PuRh3 [Pm-3m] | r²SCAN | density of states within about 0.2 eV of the Fermi level: 2.516 states/eV per atom | mean Fermi velocity: 1.727 10⁵ m/s
FeCo5Li2 [I4/mmm], -1.6% uniaxial strain along [100] | r²SCAN | net magnetic moment: 1.35 μB per atom
FeRhPt [P4/nmm] | LDA (remark: doubtful: it includes the strain energy of another functional's geometry) | formation energy: -0.06 eV per atom
Hf2O3 [C2/m] | SevenNet-0 (machine-learned potential) | volume: 12.6 Å³ per atom
KCN [R3m], at a pressure of 20 GPa | HSE06+BSE | binding energy of the lowest direct exciton: 1.748 eV | energy of the lowest bright exciton: 5.356 eV | refractive index at 589 nm with excitons: 1.842 [experiment: KCN (cubic, Fm-3m) at ambient pressure: refractive index 1.41 (at 589 nm)]
TaWIrNi5 [Amm2] | PET-OMat-S (machine-learned potential) | lowest optical phonon at the zone centre (negative if imaginary): 93.26 cm⁻¹
CsRbAgBi [Ama2] | PET-MAD-S 1.6 (machine-learned potential) | elastic Debye temperature: 102.6 K
Na5H4F [R-3m], +1% (0001) biaxial strain, out-of-plane dimension fixed | mBJ | calculated smallest direct gap: 7.571 eV
RbBe4As3 [P4/mmm] | HSE06 | mean electron effective mass: 0.37 electron masses
In4NPAs2 [P3m1], at a pressure of 2 GPa | r²SCAN | density of states within about 0.2 eV of the Fermi level: 0.078 states/eV per atom
orthorhombic BeSiN2 [Pna21], (001) biaxial strain, ε = +0.75% | r²SCAN | volume: 8.5 Å³ per atom [experiment: unstrained BeSiN2 (Pna21): volume 8.36 Å³/atom (diffraction)]
RuIn3 [P42/mnm], [100] axis strained uniaxially by -0.5% | PET-MAD-S 1.6 (machine-learned potential) | volume: 22.2 Å³ per atom
FeCo2Ga3 [P4/mmm], (001) biaxial strain, ε = +1% | PBEsol | volume: 11.6 Å³ per atom
hcp Ar [P63/mmc] | r2SCAN+D3(BJ)-ATM | energy relative to the fcc structure: -0.01 meV/atom
Mg5Y [C2/m] | r²SCAN | calculated band gap: 0.00 eV
V4ZnC2As [P-6m2] | PBEsol+DMFT | largest lasting moment of a d shell in the paramagnet: 0.145 μB | largest instantaneous moment of a d shell: 1.814 μB | mass enhancement of the quasiparticles: 1.217